Relaxed structures from a DFT study of interstitial Fe in MgAl2O4 (Fd-3m)

They can include metastable forms and reference structures, such as a clean host or a free molecule. Learned potentials proposed many of the starting structures, and made any amorphous part.

A periodic cell (Al52FeMg26O104, atomic moments summing to 2 μB), relaxed in r2SCAN with forces of up to 0.18 eV/Å left:
183
Lattice="12.1271 4.0424 0 4.0424 0 12.1271 0 -12.1271 4.0424" pbc="T T T"
Mg 9.08 1.018 1.01
O 1.927 -2.15 1.897
O 9.978 -2.114 1.933
O 4.145 0.121 1.91
O 12.251 0.098 1.9
Al 2.03 -4.054 2.002
Al 8.071 -2.007 2.036
Al 6.06 0.032 2.023
Al 12.142 2.003 2.003
O 3.934 -4.154 2.131
O 6.158 -1.882 2.13
O 7.967 -0.097 2.137
O 10.234 2.11 2.104
Mg 7.074 -5.05 3.042
Mg 3.02 -1.004 3.016
Mg 11.122 -1.002 3.025
O 6.169 -8.191 3.932
O 3.923 -5.952 3.929
O 12.032 -5.952 3.898
O 2.13 -4.16 3.929
O 10.216 -4.149 3.923
O 7.96 -1.89 3.938
O 6.161 -0.085 3.929
O 12.036 2.097 3.909
Al 8.086 -8.083 4.037
Al 2.01 -6.069 4.034
Al 10.123 -6.075 4.012
Al 4.033 -4.036 4.032
Al 12.118 -4.044 4.039
Al 6.042 -1.981 4.02
Al 8.077 0.014 4.042
Al 10.115 1.995 4.016
Al 6.056 -10.092 4.055
O 9.995 -7.997 4.111
O 8.204 -6.169 4.148
O 5.947 -3.889 4.118
O 4.13 -2.118 4.148
O 12.228 -2.131 4.145
O 4.143 -10.203 4.16
O 1.903 -7.978 4.151
O 1.891 0.09 4.156
O 9.999 0.108 4.151
O 8.197 1.905 4.152
Mg 1.001 -11.114 5.03
Mg 5.025 -7.095 5.031
Mg 9.113 -3.006 5.034
Mg 5.032 1.022 5.049
Mg 13.143 1.007 5.041
O 8.213 -7.976 5.924
O 1.892 -6.183 5.941
O 10.08 -6.203 5.855
O 4.147 -3.921 5.95
O 5.945 -2.087 5.926
O 10.004 1.926 5.945
O 5.944 -10.187 5.969
Al 10.131 -8.101 6.021
Al 6.1 -3.958 5.987
O 12.211 -3.938 5.951
O 8.201 0.117 5.956
Al 4.026 -10.104 6.069
O 12.048 -8.225 6.143
Al 1.989 -8.096 6.062
Al 8.156 -6.063 6.063
O 6.127 -5.87 6.081
Al 4.03 -2.007 6.058
Al 12.115 -2.023 6.059
Al 10.113 0.01 6.06
Al 8.077 2.014 6.066
Al 14.13 4.033 6.067
O 2.106 -10 6.161
O 3.912 -8.193 6.198
O 7.982 -4.125 6.153
O 2.116 -1.912 6.179
O 10.222 -1.89 6.17
O 3.916 -0.107 6.175
O 12.026 -0.096 6.17
Mg 2.939 -5.011 7.029
Mg 7.076 -9.039 7.117
Mg 11.057 -5.071 7.088
Mg 7.083 -1.007 7.075
O 10.276 -8.257 7.918
Al 5.702 -5.81 7.859
O 8.594 -5.837 7.874
O 6.146 -4.054 7.914
O 3.857 -10.041 7.976
O 2.082 -8.217 7.971
O 3.921 -1.905 7.973
O 12.042 -1.872 7.971
O 10.225 -0.086 7.973
Al 1.975 -10.125 8.072
Al 3.967 -8.149 8.121
Al 12.147 -8.12 8.057
Al 8.17 -4.029 8.081
Al 10.132 -1.983 8.098
Al 4.037 -0.002 8.088
Al 12.132 0.013 8.088
Al 14.145 2.029 8.097
O 4.008 -6.179 8.194
O 12.207 -6.193 8.2
O 10.093 -3.828 8.222
O 8.216 -2.115 8.192
O 5.952 0.085 8.21
O 14.033 0.129 8.207
O 12.243 1.912 8.213
O 5.803 -8.2 8.331
Fe 7.343 -6.814 8.72
Mg 5.034 -2.995 9.119
Mg 13.125 -3.022 9.095
Mg 9.098 1.009 9.109
Mg 9.481 -7.242 9.271
O 4 -8.01 10.038
O 12.191 -7.983 9.995
O 14.014 -6.197 10.002
O 8.22 -3.908 9.988
O 10.003 -2.088 10.022
O 4.149 0.099 9.997
O 12.233 0.122 10.004
O 14.04 1.913 10.002
Al 12.148 -6.044 10.135
Al 10.136 -4 10.123
Al 8.098 -2.009 10.108
Al 6.06 -0.013 10.12
Al 14.139 0.007 10.119
Al 12.123 2.023 10.12
Al 5.873 -8.187 10.211
O 7.982 -8.223 10.241
O 5.809 -6.287 10.163
Al 3.97 -6.096 10.166
O 3.928 -4.171 10.212
O 6.184 -1.914 10.22
O 14.219 -1.897 10.239
O 7.972 -0.103 10.221
O 10.21 2.137 10.219
O 6.15 -10.047 10.276
O 10.28 -5.898 10.284
O 12.047 -4.131 10.251
Mg 7.084 -5.105 11.048
Mg 11.12 -0.985 11.141
Mg 15.171 3.015 11.117
Mg 2.95 -9.141 11.181
Mg 11.128 -9.128 11.152
O 7.983 -10.005 12.03
O 14.244 -8.193 12.018
O 10.226 -4.129 12.045
O 7.98 -1.903 12.019
O 6.174 -0.118 12.02
O 14.251 -0.092 12.022
O 12.006 2.132 12.016
O 6.15 -8.245 12.064
Al 8.076 -8.087 12.137
O 3.878 -5.95 12.057
O 12.04 -5.939 12.055
Al 4.048 -4.05 12.124
Al 6.08 -2.04 12.122
Al 8.082 0.007 12.13
O 4.148 -10.23 12.247
Al 6.077 -10.149 12.164
O 10 -7.967 12.228
O 8.197 -6.175 12.246
Al 10.117 -6.039 12.161
O 5.97 -3.957 12.214
Al 12.125 -4.027 12.156
O 4.172 -2.149 12.221
Al 14.118 -2 12.155
O 9.991 0.133 12.245
O 14.02 -3.913 12.269
O 12.224 -2.112 12.263
Mg 5.043 -7.062 13.134
Mg 9.088 -3.02 13.144
Mg 13.136 -7.083 13.161
O 5.955 -10.235 14.05
O 8.193 -7.977 14.042
Al 4.044 -10.104 14.144
O 9.996 -6.173 14.051
Al 8.08 -6.062 14.145
O 12.226 -3.915 14.062
Al 10.102 -8.086 14.15
O 14.261 -5.947 14.248
Al 14.143 -4.028 14.16
O 3.93 -8.186 14.251
O 12.007 -8.197 14.259
O 6.173 -5.959 14.256
Mg 7.064 -9.097 15.158

A periodic cell (Al52FeMg26O104, charge -1, atomic moments summing to 1 μB), relaxed in r2SCAN:
183
Lattice="12.1271 4.0424 0 4.0424 0 12.1271 0 -12.1271 4.0424" pbc="T T T"
Mg 9.087 1.032 1.019
O 1.886 -2.108 1.933
O 9.992 -2.117 1.933
O 4.16 0.105 1.898
O 12.215 0.135 1.94
Al 2.009 -4.02 2.036
Al 8.072 -2.012 2.012
Al 6.063 -0.007 1.995
Al 12.111 2.048 2.035
O 3.927 -4.135 2.125
O 6.157 -1.912 2.117
O 7.962 -0.1 2.121
O 10.2 2.192 2.109
Mg 7.058 -5.046 3.025
Mg 3.035 -1 3.02
Mg 11.107 -1.003 3.073
O 6.164 -8.203 3.939
O 12.011 -5.955 3.915
O 3.935 -5.939 3.905
O 2.126 -4.138 3.926
O 10.217 -4.149 3.921
O 7.942 -1.895 3.909
O 6.156 -0.105 3.919
O 11.997 2.168 3.934
Al 8.076 -8.071 4.043
Al 2.015 -6.067 4.029
Al 10.101 -6.041 4.047
Al 4.028 -4.038 4.041
Al 12.142 -4.036 4.028
Al 6.043 -2.017 4.024
Al 8.062 0.032 4.019
Al 10.067 2.106 3.994
O 4.166 -10.231 4.137
O 1.93 -7.991 4.101
O 9.99 -7.941 4.149
O 8.182 -6.152 4.15
O 5.942 -3.926 4.15
O 4.139 -2.126 4.145
O 1.92 0.107 4.149
O 9.974 0.225 4.067
O 8.153 1.962 4.129
O 12.246 -2.135 4.153
Mg 5.03 -7.065 5.029
Mg 9.041 -3.06 4.989
Mg 5.056 1.018 5.044
Mg 13.145 1.039 5.038
Mg 0.999 -11.092 5.052
O 5.962 -10.228 5.938
O 8.186 -7.953 5.94
O 1.979 -6.213 5.87
O 12.283 -3.98 5.887
O 5.931 -2.133 5.934
O 10.076 -1.703 5.877
Al 10.146 0.147 5.931
O 8.16 0.173 5.922
O 9.979 2.002 5.896
Al 2.046 -8.1 6.024
O 9.99 -6.133 5.955
O 4.119 -3.933 5.955
Al 4.054 -10.119 6.051
O 3.961 -8.219 6.149
Al 10.108 -8.029 6.054
Al 8.065 -6.052 6.065
O 6.138 -5.947 6.148
Al 6.031 -4.045 6.064
Al 12.136 -2.071 6.145
Al 4.028 -2.023 6.061
O 2.156 -10.016 6.154
O 12.015 -8.168 6.173
O 7.958 -4.148 6.194
O 2.136 -1.888 6.17
O 3.944 -0.098 6.168
O 12.027 -0.09 6.155
Mg 7.044 -9.06 7.045
Mg 6.991 -0.961 7.018
Mg 2.939 -5.073 7.095
Mg 11.124 -4.968 7.124
Al 9.756 -1.732 7.66
O 2.187 -8.247 7.941
O 12.657 -1.79 7.948
O 10.174 0.036 7.851
O 3.952 -10.022 7.957
O 10.202 -8.139 7.958
O 7.87 -6.014 7.963
O 6.124 -4.166 7.965
O 3.958 -1.871 7.971
Al 2.029 -10.122 8.069
Al 4.046 -8.108 8.07
Al 12.125 -8.058 8.084
Al 6.006 -6.073 8.066
Al 8.025 -4.11 8.136
Al 4.047 0.017 8.081
Al 12.196 -0.003 8.077
Al 14.168 2.062 8.1
O 5.917 -7.982 8.194
O 4.113 -6.18 8.201
O 12.25 -6.182 8.201
O 8.074 -2.131 8.172
O 5.949 0.138 8.192
O 14.136 0.23 8.228
O 12.254 1.935 8.194
O 9.814 -4.344 8.414
Fe 11.211 -2.892 8.585
Mg 9.092 -7.009 9.089
Mg 5.045 -3.021 9.096
Mg 9.076 1.044 9.096
Mg 13.404 -3.113 9.202
O 4.118 -7.974 10.003
O 12.25 -7.972 10
O 5.92 -6.182 10.001
O 14.061 -6.177 9.994
O 4.148 0.123 9.992
O 12.248 0.137 9.987
O 14.039 1.96 10.029
Al 2.03 -12.117 10.1
Al 8.06 -10.062 10.083
Al 6.041 -8.074 10.106
Al 12.133 -6.064 10.122
Al 4.05 -6.043 10.134
O 8.02 -3.961 10.053
Al 6.058 0.009 10.107
Al 14.169 0.039 10.12
Al 12.132 2.032 10.106
O 6.15 -9.973 10.217
O 7.956 -8.163 10.212
Al 9.935 -4.15 10.241
Al 8.045 -2.055 10.152
O 6.141 -1.887 10.23
O 7.974 -0.121 10.207
O 10.216 2.127 10.221
O 10.218 -6.032 10.331
O 12.071 -4.189 10.266
O 3.954 -4.125 10.251
O 9.85 -2.292 10.274
O 14.315 -1.866 10.289
Mg 11.123 -1.081 11.037
Mg 3.027 -9.105 11.141
Mg 11.12 -9.082 11.119
Mg 15.164 3.064 11.138
Mg 6.987 -5.097 11.188
O 7.959 -9.974 12.006
O 6.158 -8.179 12.019
O 14.272 -8.173 12.016
O 6.158 -0.08 12.011
O 14.262 -0.08 12.043
O 12.016 2.144 12.019
Al 6.057 -10.086 12.13
Al 8.077 -8.075 12.13
O 12.047 -5.973 12.057
O 3.952 -5.93 12.058
O 10.21 -4.23 12.1
Al 12.133 -4.052 12.141
Al 6.033 -1.995 12.148
O 7.901 -1.895 12.067
Al 8.086 -0.006 12.119
Al 10.117 2.001 12.122
O 4.153 -10.207 12.243
Al 10.136 -6.115 12.188
Al 4.034 -4.021 12.159
Al 14.157 -1.996 12.164
O 10.009 0.09 12.213
O 9.99 -8.006 12.271
O 8.188 -6.183 12.26
O 5.927 -3.91 12.273
O 14.055 -3.917 12.254
O 4.139 -2.105 12.259
O 12.244 -2.132 12.25
Mg 9.083 -3.018 13.11
Mg 5.049 -7.073 13.162
Mg 13.151 -7.088 13.163
O 5.954 -10.211 14.031
O 8.183 -7.981 14.043
O 9.99 -6.2 14.069
O 12.24 -3.926 14.052
Al 4.037 -10.101 14.152
Al 10.091 -8.1 14.17
Al 8.077 -6.055 14.152
Al 14.149 -4.035 14.151
O 3.928 -8.195 14.254
O 12.007 -8.188 14.267
O 6.168 -5.935 14.252
O 14.256 -5.945 14.256
Mg 7.084 -9.117 15.152

A periodic cell (Al52FeMg26O104, charge +1, atomic moments summing to 2.9 μB), relaxed in r2SCAN:
183
Lattice="12.1271 4.0424 0 4.0424 0 12.1271 0 -12.1271 4.0424" pbc="T T T"
Mg 9.088 1.017 1.018
O 1.911 -2.123 1.921
O 10.005 -2.13 1.925
O 4.156 0.109 1.898
O 12.245 0.121 1.933
Al 2.022 -4.034 2.032
Al 8.091 -2.012 2.021
Al 6.072 0 2.007
Al 12.125 2.031 2.027
O 3.929 -4.151 2.133
O 6.182 -1.9 2.123
O 7.979 -0.1 2.131
O 10.211 2.131 2.133
Mg 7.071 -5.059 3.009
Mg 3.032 -0.994 3.021
Mg 11.115 -1.001 3.036
O 6.17 -8.217 3.919
O 12.012 -5.958 3.941
O 10.216 -4.16 3.944
O 7.984 -1.894 3.926
O 6.179 -0.094 3.921
O 12.006 2.144 3.933
Al 8.075 -8.102 4.026
Al 10.088 -6.082 4.018
Al 2.03 -6.048 4.045
O 3.931 -5.939 3.958
O 2.144 -4.146 3.959
Al 4.072 -4.01 4.003
Al 12.121 -4.049 4.039
Al 6.081 -1.999 4.023
Al 8.083 0.012 4.036
Al 10.096 2.031 4.044
O 4.152 -10.222 4.141
O 9.983 -7.996 4.132
O 8.171 -6.191 4.132
O 5.983 -3.911 4.122
O 4.172 -2.098 4.123
O 1.918 -7.957 4.165
O 12.252 -2.121 4.165
O 1.9 0.105 4.153
O 9.994 0.122 4.154
O 8.189 1.924 4.154
Mg 1.009 -11.13 5.047
Mg 5.064 -7.093 5.03
Mg 9.085 -3.025 5.039
Mg 13.124 1.029 5.041
Mg 5.061 1.004 5.052
O 5.955 -10.22 5.94
O 8.167 -7.993 5.937
O 9.943 -6.22 5.907
O 4.228 -3.854 5.879
O 5.985 -2.099 5.933
Al 4.052 -10.122 6.048
Al 2.043 -8.117 6.03
Al 10.084 -8.11 6.047
O 1.915 -6.168 6.049
Al 8.052 -6.085 6.04
Al 6.104 -4.01 6.028
O 12.236 -3.932 5.962
Al 4.073 -1.978 6.032
Al 12.093 -1.996 6.029
O 8.19 0.123 5.951
O 9.987 1.923 5.957
Al 10.089 0.016 6.056
Al 14.142 4.036 6.066
O 2.131 -10.007 6.173
O 3.945 -8.207 6.163
O 12.003 -8.183 6.174
O 6.141 -5.941 6.164
O 7.985 -4.163 6.165
O 2.146 -1.931 6.169
O 10.203 -1.907 6.173
O 3.928 -0.1 6.169
O 12.005 -0.094 6.165
Mg 3.166 -4.923 6.906
Mg 11.028 -5.143 6.973
Mg 7.06 -9.101 7.072
Mg 7.08 -0.993 7.078
O 2.168 -8.197 7.947
O 12.013 -1.872 7.945
O 3.937 -10.009 7.972
O 10.201 -8.184 7.967
O 7.963 -5.958 7.957
O 6.153 -4.151 7.952
O 3.938 -1.928 7.956
O 10.2 -0.103 7.974
Al 2.029 -10.133 8.093
Al 4.07 -8.118 8.079
Al 12.11 -8.085 8.085
Al 6.056 -6.048 8.07
Al 8.075 -4.052 8.082
Al 10.074 -2.012 8.09
Al 4.037 0.006 8.082
Al 12.094 0.029 8.078
Al 14.169 2.014 8.071
O 5.936 -7.946 8.177
O 4.021 -6.157 8.192
O 12.22 -6.163 8.199
O 10.001 -3.949 8.193
O 8.183 -2.143 8.19
O 14.057 -0.024 8.19
O 5.942 0.115 8.19
O 12.267 1.894 8.175
Fe 12.315 -3.847 8.479
Mg 13.941 -2.227 8.463
Mg 9.074 -7.08 9.094
Mg 5.063 -3.023 9.099
Mg 9.075 1.018 9.094
O 4.156 -7.96 9.988
O 12.228 -7.988 10
O 5.94 -6.154 9.971
O 14.023 -6.184 9.997
O 8.177 -3.944 9.991
O 9.983 -2.148 9.993
O 4.145 0.108 9.99
O 12.252 0.112 9.985
O 14.058 1.894 9.968
Al 8.074 -10.097 10.107
Al 6.057 -8.081 10.108
Al 8.075 -2.024 10.108
Al 6.059 0.001 10.103
Al 12.127 2.014 10.1
O 6.161 -9.986 10.207
O 7.954 -8.189 10.215
Al 12.1 -6.101 10.169
Al 4.074 -6.044 10.173
O 10.178 -5.988 10.245
O 3.958 -4.129 10.244
Al 10.066 -4.069 10.167
O 6.172 -1.909 10.218
O 7.968 -0.114 10.206
Al 14.168 0.029 10.172
O 10.219 2.118 10.199
O 11.947 -4.223 10.336
O 14.308 -1.865 10.275
Mg 3.005 -9.072 11.097
Mg 11.108 -9.098 11.129
Mg 7.065 -5.055 11.13
Mg 11.14 -1.04 11.095
Mg 15.165 3.021 11.112
O 7.955 -9.993 12.015
O 6.158 -8.188 12.015
O 14.259 -8.208 12.012
O 7.972 -1.912 12.014
O 6.174 -0.109 12.013
O 12.021 2.117 12.001
Al 6.046 -10.1 12.122
Al 8.068 -8.088 12.133
O 11.993 -5.991 12.068
O 3.954 -5.943 12.054
O 10.178 -4.172 12.066
Al 6.066 -2.017 12.133
Al 14.145 -2.029 12.142
O 14.272 -0.093 12.051
Al 8.09 -0.005 12.115
Al 10.109 2.003 12.111
O 4.136 -10.208 12.23
O 9.976 -7.991 12.247
Al 10.084 -6.079 12.154
Al 4.053 -4.031 12.156
Al 12.122 -4.048 12.159
O 4.156 -2.122 12.25
O 10.004 0.099 12.218
O 8.17 -6.184 12.253
O 5.959 -3.927 12.253
O 14.043 -3.934 12.258
O 12.241 -2.13 12.254
Mg 13.148 -7.092 13.149
Mg 5.058 -7.078 13.161
Mg 9.085 -3.015 13.152
O 5.942 -10.215 14.036
O 8.177 -7.983 14.048
Al 4.037 -10.107 14.145
Al 10.095 -8.1 14.146
O 9.975 -6.193 14.057
O 12.243 -3.928 14.053
O 12.016 -8.215 14.245
Al 8.076 -6.071 14.157
Al 14.149 -4.04 14.154
O 3.936 -8.196 14.275
O 14.259 -5.955 14.259
O 6.171 -5.947 14.277
Mg 7.064 -9.105 15.161

A periodic cell (Al52FeMg26O104, charge +3, atomic moments summing to 4.8 μB), relaxed in r2SCAN:
183
Lattice="12.1271 4.0424 0 4.0424 0 12.1271 0 -12.1271 4.0424" pbc="T T T"
Mg 9.085 1.044 1.018
O 10.026 -2.164 1.896
O 1.912 -2.103 1.911
O 4.143 0.108 1.909
O 12.239 0.13 1.917
Al 2.02 -4.033 2.026
Al 8.095 -2.013 2.04
Al 6.079 -0.006 2.022
Al 12.142 2.027 2.01
O 3.924 -4.148 2.142
O 6.191 -1.92 2.137
O 7.997 -0.111 2.136
O 10.245 2.168 2.12
Mg 7.052 -5.038 3.033
Mg 3.039 -1.013 3.047
Mg 11.113 -0.997 3.018
O 6.145 -8.198 3.927
O 3.917 -5.957 3.935
O 10.229 -4.165 3.926
O 2.114 -4.15 3.935
O 7.995 -1.918 3.94
O 6.184 -0.111 3.928
O 12.036 2.165 3.908
Al 8.048 -8.087 4.031
Al 10.029 -6.082 4.014
Al 2.025 -6.047 4.028
Al 12.118 -4.023 3.989
Al 8.094 0.001 4.044
Al 10.102 2.032 4.038
O 9.968 -7.983 4.135
O 8.157 -6.175 4.133
O 12.017 -5.954 4.081
Al 4.034 -4.037 4.053
Al 6.069 -2.023 4.051
O 10.015 0.129 4.145
O 8.199 1.921 4.145
O 4.138 -10.227 4.158
O 1.877 -7.984 4.16
O 5.942 -3.93 4.159
O 12.212 -2.153 4.153
O 4.149 -2.124 4.162
O 1.896 0.145 4.165
Mg 1.179 -11.246 4.918
Mg 5.05 -7.067 5.045
Mg 5.068 1.009 5.037
Mg 13.145 1.032 5.049
Mg 9.107 -3.053 5.072
O 8.154 -7.987 5.947
O 1.885 -6.176 5.941
O 9.923 -6.198 5.919
O 10.01 1.93 5.944
O 5.943 -10.217 5.957
Al 4.055 -10.124 6.043
Al 2.054 -8.05 6.027
Al 10.03 -8.101 6.046
O 4.13 -3.932 5.961
O 5.943 -2.132 5.958
Al 12.113 -1.943 6.009
O 8.202 0.127 5.954
Al 8.057 -6.064 6.062
Al 6.041 -4.044 6.066
O 12.222 -3.953 6.063
Al 4.039 -2.019 6.062
Al 2.038 0.005 6.082
Al 10.104 0.032 6.051
O 2.031 -9.986 6.169
O 3.901 -8.195 6.182
O 12.019 -8.015 6.181
O 6.154 -5.962 6.181
O 7.96 -4.158 6.174
O 2.121 -1.88 6.171
O 10.217 -1.884 6.163
O 3.929 -0.076 6.177
O 12.028 -0.094 6.182
Mg 11.718 -5.855 6.29
Mg 7.057 -9.099 7.085
Mg 3.005 -5.056 7.088
Mg 7.081 -1.017 7.05
O 11.999 -1.98 7.949
O 3.906 -9.978 7.96
O 2.015 -8.185 7.986
O 10.226 -8.18 7.969
O 7.957 -5.957 7.977
O 6.16 -4.16 7.978
O 3.923 -1.899 7.971
O 10.235 -0.097 7.97
Al 2.054 -10.133 8.082
Al 4.071 -8.07 8.066
Al 12.116 -8.109 8.103
Al 6.052 -6.058 8.082
Al 8.061 -4.063 8.058
Fe 11.981 -3.889 8.079
Al 10.039 -1.945 8.073
Al 4.07 -0.031 8.107
Al 12.143 0.029 8.098
Al 14.141 2.038 8.086
O 5.923 -7.988 8.223
O 4.137 -6.181 8.201
O 12.234 -6.05 8.178
O 10.079 -3.918 8.195
O 8.199 -2.159 8.168
O 5.986 0.087 8.203
O 14.03 0.127 8.191
O 12.235 1.931 8.188
Mg 9.104 -7.05 9.083
Mg 5.052 -3.018 9.078
Mg 9.105 1.028 9.088
Mg 13.943 -3.632 9.878
O 3.98 -7.972 9.991
O 12.241 -7.934 9.985
O 5.923 -6.196 10.006
O 14.034 -6.064 9.994
O 8.199 -3.957 9.963
O 9.994 -2.14 9.98
O 4.185 0.084 10.042
O 12.231 0.123 9.985
O 14.027 1.926 9.987
Al 8.088 -10.089 10.096
Al 6.071 -8.087 10.12
Al 12.099 -6.088 10.138
Al 4.061 -5.986 10.123
O 12.043 -4.134 10.097
Al 10.044 -4.032 10.145
Al 8.09 -2.034 10.095
Al 6.112 -0.038 10.083
Al 14.14 0.028 10.105
Al 12.115 2.037 10.104
O 6.153 -9.984 10.22
O 7.972 -8.179 10.21
O 10.226 -5.928 10.223
O 3.944 -4.109 10.227
O 6.205 -1.944 10.195
O 8.019 -0.136 10.187
O 10.206 2.141 10.212
O 14.283 -1.836 10.252
Mg 11.112 -9.081 11.12
Mg 7.056 -5.052 11.108
Mg 11.139 -1.024 11.099
Mg 15.144 3.015 11.12
Mg 3.163 -9.258 11.247
O 7.982 -9.983 12.009
O 6.152 -8.204 12.013
O 14.265 -8.155 12.016
O 3.943 -5.927 12.035
O 12.032 -5.915 12.005
O 10.243 -4.128 12.006
O 8.013 -1.95 11.998
O 6.267 -0.185 11.957
O 14.266 -0.063 12.039
O 12.004 2.138 12.014
Al 6.105 -10.126 12.149
Al 8.085 -8.069 12.119
Al 10.091 -6.06 12.138
Al 4.049 -4.011 12.136
O 14.042 -3.931 12.087
Al 6.1 -2.054 12.111
Al 8.14 -0.035 12.102
Al 10.106 2.019 12.119
O 9.998 -7.953 12.227
O 8.189 -6.154 12.227
Al 12.113 -4.025 12.181
O 5.958 -3.928 12.244
O 12.254 -2.139 12.247
Al 14.166 -1.942 12.156
O 10.015 0.102 12.239
O 4.227 -10.284 12.317
O 4.174 -2.095 12.251
Mg 5.062 -7.063 13.137
Mg 13.123 -7.074 13.153
Mg 9.1 -3.036 13.162
O 8.186 -7.958 14.024
O 9.99 -6.154 14.028
O 12.277 -3.952 14.035
O 5.982 -10.242 14.087
Al 10.094 -8.077 14.145
Al 8.077 -6.053 14.146
Al 4.082 -10.154 14.186
Al 14.165 -4.052 14.15
O 3.948 -8.235 14.25
O 11.997 -8.182 14.254
O 14.293 -5.964 14.258
O 6.161 -5.95 14.266
Mg 7.098 -9.078 15.157

A periodic cell (Al52FeMg26O104, charge +5, atomic moments summing to 2.9 μB), relaxed in r2SCAN:
183
Lattice="12.1271 4.0424 0 4.0424 0 12.1271 0 -12.1271 4.0424" pbc="T T T"
Mg 9.083 1.049 1.022
O 10.024 -2.167 1.894
O 1.906 -2.104 1.906
O 4.131 0.12 1.917
O 12.237 0.117 1.904
Al 2.017 -4.037 2.019
Al 6.076 0.001 2.031
Al 12.138 1.997 1.996
O 3.916 -4.147 2.143
Al 8.094 -1.995 2.062
O 6.192 -1.913 2.148
O 7.998 -0.104 2.148
O 10.25 2.169 2.123
Mg 3.025 -1.008 3.045
Mg 11.114 -1.003 3.01
Mg 7.039 -5.038 3.059
O 6.143 -8.185 3.937
O 3.908 -5.963 3.94
O 2.1 -4.16 3.934
O 10.247 -4.155 3.929
Al 12.121 -4.027 3.896
O 6.183 -0.105 3.938
O 12.039 2.124 3.904
Al 6.06 -10.094 4.042
Al 8.046 -8.074 4.046
Al 10.026 -6.076 4.018
Al 2.028 -6.045 4.023
Al 4.02 -4.032 4.05
O 7.994 -1.914 3.956
Al 10.102 2.013 4.037
O 9.972 -7.968 4.147
O 8.158 -6.162 4.148
O 12.024 -5.932 4.095
Al 6.058 -2.016 4.057
Al 8.093 -0.003 4.057
O 4.13 -10.215 4.166
O 1.848 -7.995 4.179
O 5.925 -3.925 4.164
O 12.202 -2.18 4.163
O 4.133 -2.118 4.161
O 10.027 0.111 4.161
O 8.215 1.911 4.159
Mg 1.194 -11.246 4.916
Mg 5.069 1.024 5.038
Mg 5.047 -7.061 5.055
Mg 9.107 -3.056 5.08
Mg 13.152 1.013 5.064
O 1.872 -6.184 5.947
O 9.92 -6.184 5.93
O 5.935 -10.207 5.971
Al 4.058 -10.121 6.045
Al 2.061 -8.045 6.027
O 8.158 -7.976 5.962
O 4.106 -3.926 5.957
O 5.927 -2.129 5.963
Al 12.122 -1.954 5.998
O 8.222 0.118 5.973
O 10.031 1.915 5.951
Al 10.031 -8.098 6.052
Al 8.056 -6.055 6.068
Al 6.008 -4.04 6.053
Al 4.025 -2.008 6.053
Al 10.11 0.026 6.056
O 2.013 -9.961 6.183
O 3.886 -8.181 6.214
O 12.022 -7.992 6.201
O 6.15 -5.953 6.19
O 7.946 -4.146 6.192
O 12.2 -3.948 6.2
O 2.101 -1.858 6.166
O 10.246 -1.902 6.192
O 3.913 -0.057 6.161
O 12.049 -0.125 6.23
Mg 11.726 -5.874 6.256
Mg 7.08 -1.023 7.048
Mg 7.08 -9.112 7.087
Mg 2.996 -5.05 7.097
O 3.88 -9.941 7.975
O 10.237 -8.186 7.979
O 1.876 -8.15 7.995
O 7.95 -5.929 7.986
O 6.103 -4.154 7.98
O 12.026 -2.152 7.976
O 3.908 -1.879 7.96
O 10.281 -0.119 7.992
Al 2.045 -10.121 8.078
Al 12.11 -8.192 8.093
Al 4.144 -8.066 8.078
Al 6.042 -6.06 8.084
Al 7.933 -4.055 8.056
Fe 12.037 -3.938 8.078
O 8.229 -2.195 8.15
Al 10.05 -1.946 8.076
Al 4.075 -0.019 8.095
Al 12.147 0.161 8.106
Al 14.145 2.076 8.089
O 1.856 -11.952 8.19
O 5.958 -7.987 8.228
O 4.131 -6.193 8.196
O 12.204 -5.895 8.167
O 10.26 -3.931 8.171
O 5.991 0.088 8.196
O 14.012 0.149 8.185
O 12.232 1.995 8.19
Mg 9.108 -7.039 9.075
Mg 5.017 -2.992 9.084
Mg 9.12 1.036 9.093
O 12.224 -7.905 9.948
O 8.227 -3.965 9.919
Mg 13.962 -3.625 9.909
O 3.953 -7.971 9.972
O 5.918 -6.196 10.004
O 14.007 -6.039 9.975
O 12.039 -4.099 9.959
O 10.011 -2.158 9.956
O 4.185 0.085 10.036
O 12.221 0.142 9.975
O 14.022 1.944 9.986
Al 2.032 -12.109 10.118
Al 8.101 -10.091 10.106
Al 6.109 -8.082 10.127
Al 12.094 -6.08 10.137
Al 4.053 -5.979 10.119
Al 8.093 -2.027 10.097
Al 6.116 -0.036 10.074
Al 14.134 0.042 10.107
Al 12.117 2.07 10.126
O 6.167 -9.977 10.217
O 7.998 -8.174 10.211
O 10.236 -5.903 10.214
O 3.931 -4.106 10.219
Al 10.052 -4.029 10.161
O 6.217 -1.95 10.18
O 14.267 -1.821 10.244
O 8.034 -0.142 10.177
O 10.21 2.158 10.218
Mg 11.1 -9.047 11.105
Mg 7.059 -5.046 11.096
Mg 11.137 -1.011 11.104
Mg 15.141 3.028 11.126
Mg 3.155 -9.263 11.243
O 6.273 -0.189 11.948
O 7.998 -9.979 12.012
O 6.166 -8.199 12.007
O 14.257 -8.124 12.004
O 3.931 -5.925 12.021
O 12.041 -5.872 11.985
O 10.267 -4.106 11.998
O 8.025 -1.957 11.988
O 14.257 -0.056 12.036
O 12.003 2.153 12.025
Al 6.118 -10.123 12.146
Al 8.097 -8.062 12.121
Al 10.087 -6.05 12.143
Al 4.045 -4.01 12.126
O 14.013 -3.93 12.069
Al 6.102 -2.057 12.104
Al 8.143 -0.031 12.102
O 10.009 -7.929 12.229
O 8.196 -6.137 12.222
O 5.958 -3.93 12.234
O 4.175 -2.094 12.244
Al 14.156 -1.928 12.154
O 10.012 0.113 12.246
O 4.235 -10.28 12.303
Al 12.11 -4.009 12.272
O 12.242 -2.139 12.256
Mg 5.069 -7.051 13.106
Mg 13.118 -7.057 13.156
Mg 9.099 -3.028 13.176
O 8.191 -7.946 14.022
O 9.993 -6.135 14.026
O 5.983 -10.24 14.084
Al 8.076 -6.046 14.146
O 12.277 -3.948 14.079
Al 4.084 -10.164 14.164
O 3.947 -8.234 14.206
Al 10.096 -8.062 14.154
Al 14.163 -4.047 14.154
O 11.998 -8.159 14.269
O 6.155 -5.958 14.267
O 14.297 -5.955 14.261
Mg 7.098 -9.073 15.149
